First-principles data

GGA-PBEsol gives threefold-coordinated F adjacent to two Sc atoms in 3 nm HfO2 on 1 nm SiO2 with a +0.2 V dipole an equivalent oxide thickness (EOT) of 1.68 nm.
GW (G0W0@r2SCAN) predicts that tetragonal yttrium orthophosphate has a calculated band gap of 9.3 eV. Experiment gives it an optical gap of 8.55 eV (powder, 7 K, exciton peak in VUV luminescence excitation spectrum).
r²SCAN predicts that MgAlB4 in P6/mmm has an E_f of -0.2 eV per atom.
r2SCAN+D4 predicts that copper aluminum telluride in P-4m2, tetragonal has an E_f of -0.3 eV per atom.
r2SCAN+rVV10 predicts that Cd2Br3Cl in R-3m, rhombohedral has an E_f of -1.1 eV per atom.
r2SCAN predicts that Nb-doped WSe2 (10^20.32 cm⁻³) grown at 1100 °C with an anion share of 0.85 has a decimal logarithm of the hole number density per cubic centimetre of 20.32, an acceptor energy level of 0.0823 eV, a log10 of the solubility limit in cm⁻³ of 20.96 and a supersaturation in energy terms of -0.406 eV.
r2SCAN+rVV10 gives Rb2Sr6Pd in P-3m1 a volumetric mass density of 2.69 g/cm^3, an atomization energy per atom of 2.07 eV per atom and a DOS at EF of 0.49 per eV per atom.
r2SCAN+D4 gives B2SeS in C2/m, monoclinic a magnetic moment of 0.0 μB per atom.
r2SCAN+rVV10 gives the (10-11) surface of RbYS2 in P-3m1 a surface energy σ of 0.6 J m⁻².
r²SCAN predicts that the (110) surface of TbNiSi2 in Cmcm (no spin) has a workfunction of 3.3 eV.
GGA-PBE gives Ba2BiSb2 in Immm, orthorhombic a volume per atom of 38 A^3/atom. Experimentally, it has a volume of 36.55 Å³/atom (293 K, diffraction).
r2SCAN+rVV10 gives the (1 1 0) surface plane of ThPtGe in F-43m, cubic an ionisation energy I at the semilocal level of 3.69 eV and an electron affinity χ from a semilocal functional of 3.32 eV.